Simulation summary

crystal; space group; case; theory; remark; result; lab value
ZnSiN2; P-6m2; -; rev-vdW-DF2; -; "ρ 4.149 g/cm3; nearest-neighbor distance averaged over all atoms 1.834 Å; unit-cell edge length a 3.177 Å; cell parameter along the c axis 5.562 Å; mean bond length between the Si site and its 3 nearest neighbours 1.834 Å"; -
intermetallic IrCo; R-3m; -; DFT-r2SCAN; -; "average DOS within approximately ±0.4 eV of the Fermi level 1.083 states/eV per atom; maximum local spin moment 1.891 μB"; -
Au8TeS3Se4; P3m1; -; PBE+D3(BJ); -; volume 24.0 Å3/atom; -
InAuO; Cmme; -; DFT-PBE; -; volume 21.6 Å3/atom; -
BAlSb2; P-4m2; -1.2% [110] uniaxial strain; DFT-PBE; -; theoretical energy gap 0.00 eV; -
BeMg3Hg3Te7 (beryllium magnesium mercury telluride); R3m; -; SevenNet-0 (machine-learned potential); -; "shear modulus (VRH average) 9.95 GPa; Hill Young's modulus E_H 27.25 GPa; elastic modulus C11 45.31 GPa; elastic modulus C12 26.52 GPa; elastic modulus C13 26.88 GPa; elastic modulus C33 65.49 GPa"; -
Sc4COCl4; -; nanosheet; DFT-PBE; -; average DOS within approximately ±0.2 eV of the Fermi level 0.304 states/eV per atom; -
D03 Fe3Al; -; -; DFT-PBEsol; -; softest optical mode frequency at q = 0 (negative if unstable) 214.3 cm^-1; -
Hf3S4Se2; -; nanosheet, under an in-plane biaxial strain of +1.5%; HSE06@PBE; -; valence band maximum below the vacuum level 6.58 eV; -
Ni3Sn3Bi; Cm; -; revPBE; doubtful: it includes the strain energy of another functional's geometry; ΔE_f -0.13 eV atom⁻¹; -
Ba2RuSnO6; P4/mmm; -; SevenNet-0 (machine-learned potential); not the ground state; K_0 138 GPa; -
ordered Sn0.5Ge0.5; P3m1; -1.2% [0001] uniaxial strain; PBE+rVV10L; -; average DOS within approximately ±0.2 eV of the Fermi level 0.110 states/eV per atom; -
Mo3VS5Se3; P3m1; -; DFT-PBE; doubtful: it includes the strain energy of another functional's geometry; ΔE_f -0.79 eV atom⁻¹; -
ordered Zr0.5Ti0.5N; P-6m2; -; DFT-r2SCAN; -; volume 10.8 Å3/atom; -
WReS2Se2; Pm; +3% isotropic strain within the (001) plane; DFT (LDA); -; volume 18.7 Å3/atom; -
B3N2P; Cm; -; GFN1-xTB (tight binding); without LO-TO splitting; maximum zone-center phonon frequency (no LO-TO splitting) 1027 cm^-1; -
Nb2S5; I4/mmm; at 7.5 GPa; DFT-PBE; -; average DOS within approximately ±0.2 eV of the Fermi level 0.376 states/eV per atom; -
CsNbO3; P4mm; -; DFT-PBE; doubtful; hole eff. mass (directional harmonic avg.) 1.646 m₀; -
PbSn3O4 (lead tin oxide); -; nanosheet, +1.2% uniaxial strain along the shortest lattice vector; HSE06@PBE; doubtful; electron affinity χ 1.97 eV; -
CdZrH6; R-3m; -; SevenNet-l3i5 (machine-learned potential); -; "shear modulus (VRH average) 27.16 GPa; Hill Young's modulus E_H 75.48 GPa; elastic modulus C11 181.8 GPa; elastic modulus C12 105.1 GPa; elastic modulus C13 82.95 GPa; elastic modulus C33 138.0 GPa"; -
Cd3Bi2S2Cl8; C2/m; -; PBE+D3; -; volume 26.8 Å3/atom; -
wurtzite CdS; P63mc; +1% uniaxial strain along [11-20]; DFT-PBEsol; -; "energy difference ΔE with respect to the unstrained lattice 0.341 meV per atom; longitudinal stress in uniaxial tension (+) or compression (−) 0.496 GPa"; -
SnGeGaSb3Te8; Pm; +2.4% axial strain along [010] at fixed cross-section; PBE+D3(BJ); doubtful; energy difference ΔE with respect to the unstrained lattice 3.698 meV per atom; -
PaCl4; I41/amd; -; r²SCANh+D4; -; theoretical energy gap 1.92 eV; -
ScBi2GaO6; R-3; -3% biaxial strain in the (0001) plane; DFT-PBEsol; -; strain component in the direction normal to (0001) 1.847 %; -
ReO3-type WO3; -; +1.6% isotropic strain within the (001) plane; DFT-r2SCAN; -; "energy difference ΔE with respect to the unstrained lattice 14.15 meV per atom; mean in-plane stress σ_∥ (positive = tensile) 10.27 GPa"; -
Na4Ag4Se2TeS; I4mm; +1.6% [100] uniaxial strain; MACE-MPA-0 (machine-learned potential); -; "energy difference ΔE with respect to the unstrained lattice 0.485 meV per atom; longitudinal stress in uniaxial tension (+) or compression (−) 0.412 GPa"; -
WTiMo2Te8; Pmm2; -; rev-vdW-DF2; -; longest Ti–X distance (X = first-shell neighbor) 2.793 Å; -
WTaS4; Pm; on the lattice of WReS4; DFT (LDA); -; average DOS within approximately ±0.4 eV of the Fermi level 0.424 states/eV per atom; -
KYS2 (potassium yttrium sulfide); R-3m; +3% isotropic strain within the (0001) plane; DFT-r2SCAN; without LO-TO splitting; maximum zone-center phonon frequency (no LO-TO splitting) 259 cm^-1; -
Ba3SrTa2O9; P-3m1; -1.6% biaxial strain in the (11-20) plane; DFT-PBEsol; -; volume 15.1 Å3/atom; unstrained Ba3SrTa2O9 (P63/mmc): volume = 16.34 Å³/atom (diffraction)
Li2PbNSb; P4/mmm; -; PET-OMAD-S (machine-learned potential); -; elastic modulus C44 11.51 GPa; -